Simulation summary

formula & symmetry & case & experiment & theory & remark & result \\
\hline
cubic Al₄SbP₃ & P4̄3m & +2% uniaxial strain along [001] & - & r2SCAN meta-GGA & - & lowest zone-centre optic mode frequency (negative when imaginary) 110.5 1/cm \\
cubic silver sulfide & Fm3̄m & - & Ag2S (P21/c): volume 17.97 Å³/atom (diffraction) & DFT (PBE) & - & average volume per atom 20.2 Å³ per atom \\
Fe2BSb & P21 & +2.25% biaxial strain in the (001) plane & - & DFT (PBE) & - & magnetization M 0.91 μB per atom \\
tetragonal In₂AsSb & P4̄m2 & - & - & PET-OMat-S (machine-learned potential) & without LO-TO splitting & highest-frequency Γ mode without LO–TO splitting 185 1/cm \\
L21 LuAu₂In & - & - & - & DFT (PBEsol) & - & DOS within ~0.2 eV of EF 0.408 states/eV per atom; Fermi velocity averaged over the Fermi surface 9.030 10⁵ m/s \\
tetragonal niobium phosphide & I4₁md & +3% biaxial strain in the (001) plane, other dimensions held & - & DFT (PBE) & - & avg. NN distance rNN 2.583 Å; shortest P–X distance (X in the first shell) 2.583 Å; distance from P to its farthest first-shell neighbor 2.607 Å \\
hexagonal SnMoS₄ & P6̄m2 & +1.2% biaxial strain in the (0001) plane & - & vdW-DF-C09 & - & average volume per atom 19.9 Å³ per atom \\
tetragonal strontium lanthanum gallate & I4mm & +1.5% biaxial strain in the (110) plane, other dimensions held & - & vdW-DF-cx & - & electron band mass 0.80 m0 \\